First-principles data

Q: What does HSE06+D3(BJ) give for LaAgO2 (R-3m) (at 10 GPa)?
A: The calculated minimum vertical band gap is 4.259 eV.

Q: What does HSE06@PBE give for Al2 B1 N3 (P3m1) (at a pressure of 12 GPa)?
A: The calculated minimum vertical band gap is 5.462 eV.

Task: estimate the PBEsol result for double perovskite MgBa2TeO6 (with the lattice vectors of MgPb2TeO6).
Answer: calculated minimum vertical band gap 2.498 eV

Q: What does PBE0 give for cubic lanthana (Ia-3)?
A: The calculated minimum vertical band gap is 5.848 eV.
As measured, La2O3 (C-form, Ia-3) has an optical gap of 5.6 eV (film, onset of strong absorption, UV absorption edge).

Q: What does PBE0@PBE give for Cd4 Cl1 I1 P6 (C2) (biaxially strained by -0.8% in the (010) plane)?
A: The calculated minimum vertical band gap is 2.912 eV.

Task: estimate the GW (G0W0 from PBE) result for PTO (PbTiO3) (Amm2).
Answer: calculated minimum vertical band gap 3.967 eV

Task: estimate the r2SCAN result for B1 In1 N2 (Pmm2).
Answer: calculated minimum vertical band gap 0.401 eV

Task: estimate the PBE+D3(BJ) result for Li2PNbS6 (R3) (-1% uniaxial strain along [1-100]).
Answer: calculated minimum vertical band gap 0.863 eV

Task: estimate the PBE result for barium aluminum tantalate (Ba2AlTaO6) (P4/mmm).
Answer: calculated minimum vertical band gap 1.379 eV

Task: estimate the GW (G0W0 from PBE) result for Al1 As1 Ga1 P1 (P3m1) (+1% biaxial strain in (0001), no Poisson relaxation).
Answer: calculated minimum vertical band gap 1.791 eV

Task: estimate the GW (G0W0 from PBE) result for cubic perovskite lead metastannate.
Answer: calculated minimum vertical band gap 3.704 eV
In the lab, PbSnO3 (Fd-3m) shows a band gap of 2.8 eV (powder, UV-vis diffuse reflectance).

Q: What does HSE06@PBE give for β-silicon nitride (biaxially strained by +0.75% in the (0001) plane)?
A: The calculated minimum vertical band gap is 6.005 eV.
As measured, unstrained Si3N4 (γ, spinel, Fd-3m) has a band gap of 5.05 eV (direct).

Task: estimate the B3LYP result for löllingite (iron diarsenide).
Answer: calculated minimum vertical band gap 1.811 eV

Task: estimate the HSEsol result for Si5 Sn3 (Cmm2).
Answer: calculated minimum vertical band gap 0.247 eV

Q: What does LDA give for δ-HAlO2 (Pmn2_1)?
A: The calculated minimum vertical band gap is 6.026 eV.

Q: What does PBEsol give for Cd6S2Se3Te (P31m) (+2.4% uniaxial strain along [0001], other dimensions held)?
A: The calculated minimum vertical band gap is 0.616 eV.